beryllium vanadium nitride Be2VN3 [No. 164] by r²SCAN -> formation enthalpy -0.97 eV/atom
Np1 P1 S1 [No. 11] by r²SCAN -> formation enthalpy -1.63 eV/atom
CaPb3N [Pm-3m] by GGA-PBE -> formation enthalpy 0.34 eV/atom
3R-AgAlO2 by r²SCAN -> formation enthalpy -2.18 eV/atom
HfNbIr2Si2 [P21/m] by r²SCAN -> formation enthalpy -1.05 eV/atom
titanium antimonide Ti5Sb3 [No. 193] by GGA-PBEsol -> formation enthalpy -0.54 eV/atom
ordered Ga0.5Al0.5Te [No. 8] by r2SCAN+D4 -> formation enthalpy -0.45 eV/atom
RbCuCl3 [Pbcn] by GGA-PBE -> formation enthalpy -1.14 eV/atom
BeIn2S4 [I-42m] by HSE -> formation enthalpy -0.82 eV/atom
manganese boride Mn4B [No. 140] by r²SCAN -> formation enthalpy -0.07 eV/atom
Mg2 N3 Sb1 [No. 39] by r²SCAN -> formation enthalpy -0.46 eV/atom
rubidium vanadium molybdenum chloride RbVMoCl6 [No. 156] by r2SCAN+U -> formation enthalpy -1.63 eV/atom
silver mercury chloride Ag2HgCl4 [No. 11] by r²SCAN -> formation enthalpy -0.69 eV/atom
intermetallic Gd2InSn [No. 139] by r²SCAN -> formation enthalpy -0.70 eV/atom
Be1 Rb2 S4 Si1 [No. 5] by GGA-PBE -> formation enthalpy -1.13 eV/atom
intermetallic PtZnGa [No. 216] by r²SCAN -> formation enthalpy -0.54 eV/atom
tungsten cobalt carbide W5CoC6 [No. 189], NM calculation by r²SCAN -> formation enthalpy 0.10 eV/atom
guyanaite (CrO(OH)) [No. 31] by r2SCAN+U+rVV10 -> formation enthalpy -1.93 eV/atom [experiment: Cr2O3(H2O) (phase not stated): formation enthalpy -358 kcal/mol (298 K)]
ScInS3 [Fddd], no spin by r²SCAN -> formation enthalpy -1.43 eV/atom
NbNiGa [F-43m] by GGA-PBE -> formation enthalpy -0.37 eV/atom
hafnium tantalum silicide Hf3Ta2Si3 [No. 193] by GGA-PBE -> formation enthalpy -0.73 eV/atom
lanthanum cobalt oxide LaCoO3 [No. 74], NM calculation by r²SCAN -> formation enthalpy -2.54 eV/atom [experiment: LaCoO3 (R-3c): formation enthalpy -1232 kJ/mol (powder, 298.15 K, acid solution calorimetry)]
Co3RuSb8 [P2/m] by r²SCAN -> formation enthalpy -0.12 eV/atom
CsRu2O5(OH) [Cc] by r²SCAN -> formation enthalpy -1.25 eV/atom
intermetallic Ca2LaGa [No. 139] by r²SCAN -> formation enthalpy -0.10 eV/atom
rubidium tin oxide Rb2SnO2 [No. 19] by r2SCAN+rVV10 -> formation enthalpy -1.57 eV/atom
NpB3 [R-3m] by GGA-PBE -> formation enthalpy -0.11 eV/atom
silver fluoride AgF2 [No. 205] by GGA-PBE -> formation enthalpy -1.09 eV/atom [experiment: AgF2 (Pbca): formation enthalpy -354 kJ/mol (298.15 K)]
B1 Li2 Na3 O4 [No. 15] by GGA-PBE -> formation enthalpy -1.77 eV/atom
lutetium platinum arsenide LuPtAs [No. 194] by r²SCAN -> formation enthalpy -1.26 eV/atom
calcium iron titanium oxide CaFe3Ti4O12 [No. 204] by GGA-PBE -> formation enthalpy -2.38 eV/atom
magnesium titanium niobium nitride MgTi2NbN5 [No. 8] by r²SCAN -> formation enthalpy -1.38 eV/atom